According to PBE, PdAsBr (P2_12_12_1) has a volume of 22.9 Å³ per atom.
At the r2SCAN level, CoPtSi2 (Pmc2_1) shows a volume of 13.2 Å³ per atom.
At the r2SCAN level, a thin film exposing the (010) face of Fe2Co (about 8 Å thick ({110} on the underlying cubic axes), with Cu for the outermost Fe) shows a work function φ of 4.75 eV.
When Te (P3121) is measured, the work function is 4.95 eV. At the r2SCAN level, the (0001) surface of Te (P3121) (11.9 Å film) shows a work function φ of 5.65 eV.
At the r²SCAN+SOC level, SrAlGe (P-6m2) shows a volume of 25.5 Å³ per atom.
According to r2SCAN, a chlorine dopant on a carbon site (next to 6 Mo) in ordered W0.25Mo0.75C (P6_3/mmc) (1 in 16) has a lattice constant a of 5.888 angstrom, a lattice constant c of 5.745 angstrom, an average distance from the dopant site to its 6 nearest neighbors of 2.398 angstrom and a relative change in volume per atom of 2.635 %.
At the PBE level, the (010) CuAu surface (C2/m) (5.5 Å film) shows a mean nearest-neighbour distance of 2.672 angstrom, a separation of the film's two opposite outermost atomic planes of 3.985 angstrom and a shortest interatomic distance of 2.647 angstrom.
At the HSE06 level, a sheet of In6Te3Se2S (Cm) (2 layers) (remark: doubtful) shows an E_vac − E_CBM of 4.00 eV.
At the SevenNet-l3i5 (machine-learned potential) level, ordered Ge0.75Si0.25 (C2/m) shows a volume of 22.9 Å³ per atom.
At the PBE level, the (100) surface of TaNbN2 (Imm2) (7.4 Å film) shows a mean nearest-neighbour distance of 2.147 angstrom, a separation of the film's two opposite outermost atomic planes of 5.766 angstrom and a shortest interatomic distance of 2.050 angstrom.
At the PBE level, AsVO4 (Cmcm) shows a crystal density of 4.335 g cm⁻³, a mean nearest-neighbour distance of 1.767 angstrom, a lattice constant a of 5.507 angstrom, a cell parameter along the b axis of 8.183 angstrom, a lattice constant c of 6.455 angstrom and an As–neighbour distance averaged over the 4 closest atoms of 1.738 angstrom.
At the LDA level, AlInO3 (R3c) (remark: doubtful: it includes the strain energy of another functional's geometry) shows an In2O3–Al2O3 mixing energy (R-3c endmembers as reference) of 40.56 meV/atom.
According to r²SCAN+rVV10, the (100) W2Ga5 surface (P4/mbm) (13.6 Å film) (remark: doubtful: it includes the strain energy of another functional's geometry) has a specific surface energy of 1.92 J m-2.
Experiment gives CuO (monoclinic, C2/c) a formation enthalpy of -157.3 kJ/mol, or -0.8152 eV/atom. At the PBE+D3(BJ) level, CuO (cupric oxide) (P4_2/mmc) (remark: doubtful: it includes the strain energy of another functional's geometry) shows a ΔEf of -0.56 eV/atom.
According to PBE, SrCu2O3 (Pmmn) has a volume of 13.7 Å³ per atom.
At the PBEsol level, a palladium dopant on a platinum site (next to 3 Co, 3 Ir and 6 Pt) in IrCo2Pt3 (P-3m1) (8.33% Pd) shows a lattice constant a of 2.691 angstrom, a lattice constant c of 12.95 angstrom, an average distance from the dopant site to its 12 nearest neighbors of 2.691 angstrom and a relative change in volume per atom of -0.213 %.